Calculated properties

formula; space group; system; functional; remark; result; measured
yttrium platinum antimonide; F-43m; -; LDA (VWN); doubtful: the gap is so narrow that the bands may be crossed or inverted; calculated minimum direct band gap 0.047 eV; band gap = 0.16 eV (high-temperature resistivity)
wurtzite magnesium monoxide; P6_3mc; -; SevenNet-l3i5 (machine-learned potential); -; V/N 12.2 Å³/atom; MgO (Fm-3m): volume = 9.34 Å³/atom (296 K, diffraction)
PbZnSe2; R3m; 2D form, 2 layers; PBE+D3(BJ); -; "mean nearest-neighbor separation 2.592 angstrom; out-of-plane distance between the outermost atoms 12.92 angstrom; mean layer spacing 7.942 angstrom"; -
K2SnAs2; C2/c; tin-site antimony, 1 in 6; r2SCAN; -; "unit-cell parameter a 10.04 angstrom; lattice constant b 13.54 angstrom; lattice constant c 6.949 angstrom; average bond length at the dopant site (4 nearest neighbors) 2.715 angstrom; relative change in volume per atom 0.513 %"; -
LaBa2TaO6; C2/m; -; PBEsol; -; shortest interatomic distance 2.002 angstrom; -
GaAl2As3; Imm2; -; PBE; doubtful: it includes the strain energy of another functional's geometry; formation energy per atom -0.44 eV/atom; -
BaCd2P2; P-3m1; neutral phosphorus monovacancy, 30-atom cell, from the pure elements; PBEsol; doubtful: it includes the strain energy of another functional's geometry; energy of formation 2.29 eV; -
Fe4Ni3PdB8; Cm; -; r2SCAN; -; ΔH_mix relative to FeNiB2 (Pmn21) and FePdB2 (Pmn21) 23.17 meV atom⁻¹; -
ordered In0.5Ga0.5As; P3m1; neutral arsenic on the indium site, 36-atom cell; r2SCAN; doubtful; "total spin moment ms of the cell 0.250 Bohr magnetons; maximum atom-resolved spin moment 0.048 Bohr magnetons"; -
InGaO3; P6_3/mmc; neutral fluorine interstitial, 30-atom cell, from the pure elements; PBE; -; energy of formation 0.70 eV; -
ThGaSi; I-4m2; -; MACE-MPA-0 (machine-learned potential); -; "G_Hill 59.23 GPa; Hill-averaged Young's modulus 150.1 GPa; C11 160.7 GPa; C12 94.07 GPa; C13 69.26 GPa; C33 179.6 GPa"; -
L10 NiCu; -; (110) slab, 10.3 Å film; LDA; doubtful; density of states within about 0.2 eV of the Fermi energy 1.316 states/eV per atom; -
Nb3Au; Fm-3m; -; PBE; -; V/N 17.9 Å³/atom; Nb3Au (Pm-3n): volume = 17.56 Å³/atom (diffraction)
rocksalt tantalum(IV) carbide; -; (110) slab, 12.6 Å film; PBEsol; -; density of states within about 0.2 eV of the Fermi energy 0.407 states/eV per atom; -
Al2CS; R3m; carbon-site phosphorus, under -2% of biaxial strain in the (0001) plane (on the ordered crystal's own axes), 1 in 7; PBE; -; substitution energy E_sub -0.17 eV; -
Ba2ZrSnO6; I4/m; -; PBE; -; "unit-cell parameter a 5.940 angstrom; lattice constant c 8.400 angstrom"; -
SnSi4C3Ge2; P3m1; -; GFN1-xTB (tight binding); -; density of states within about 0.4 eV of the Fermi energy 0.097 states/eV per atom; -
NaHg2SI; P4/mmm; -; r2SCAN; -; B0 26 GPa; -
Li2TaNbO6; R3; -; PBE; -; static dielectric constant 23.5; -
SnSi2Ge3N8; Pm; -; PBEsol; -; static dielectric constant 10.8; -
Sr2MgB2O6; C2/m; (100) slab, 8.0 Å film; r2SCAN+rVV10; -; calculated minimum direct band gap 3.858 eV; bulk Sr2MgB2O6 (C2/m): optical gap = 7.21 eV (single crystal, UV cut-off edge in transmission)
Sc2InN3; I4/mmm; neutral indium on the scandium site, 30-atom cell; HSE06; -; "calculated width of the largest electronic gap close to EF 1.930 eV; calculated occupied-unoccupied gap 1.930 eV"; -
ordered Hf0.5Zr0.5O2; P2_12_12_1; -; LDA; doubtful: it includes the strain energy of another functional's geometry; ΔH_mix relative to HfO2 (Pbca) and ZrO2 (Pbca) 0.400 meV atom⁻¹; -
SnSb2Te4; R-3m; 2D form, 2 layers; HSE06; -; calculated band-gap energy 0.58 eV; -
MnNiAl; P63/mmc; (11-20) surface, 4.1 Å film; SevenNet-l3i5 (machine-learned potential); -; surface energy 1.82 J/m²; -
β-tin-type indium monoantimonide; -; -; PBEsol; -; "unit-cell parameter a 5.816 angstrom; lattice constant c 3.166 angstrom; density 7.338 g/cm3; mean nearest-neighbor separation 3.014 angstrom; shortest interatomic distance 3.014 angstrom"; InSb (F-43m): density = 5.789 g/cm³ (single crystal, 293 K)
LiZn3; P6_3/mmc; (0001) slab, 6.6 Å film; PET-OMat-S (machine-learned potential); -; surface energy 0.69 J/m²; -
ordered Ge0.25Si0.75; C2/m; -; GFN1-xTB (tight binding); -; B0 81 GPa; -
alpha-trisilicon tetranitride; -; neutral silicon monovacancy (site 2 of 2), 28-atom cell; PBE; -; "average outward displacement of the defect's nearest neighbors 0.134 angstrom; displacement d_max of the most displaced host atom 0.298 angstrom"; -
ordered Si0.5Ge0.375Sn0.125; P1; neutral tin on the silicon site (next to 2 Ge and 2 Si), 32-atom cell; r2SCAN; -; "average outward displacement of the defect's nearest neighbors 0.176 angstrom; displacement d_max of the most displaced host atom 0.179 angstrom"; -
Ni3In; Pm-3m; (111) surface, 4.3 Å film; RPBE; -; "density of states within about 0.2 eV of the Fermi energy 1.314 states/eV per atom; near-EF spin polarization -66.70 %; maximum atom-resolved spin moment 0.440 Bohr magnetons"; -
Hf2Nb3; Fmmm; (010) slab, 9.8 Å film; PBE; -; workfunction 4.27 eV; -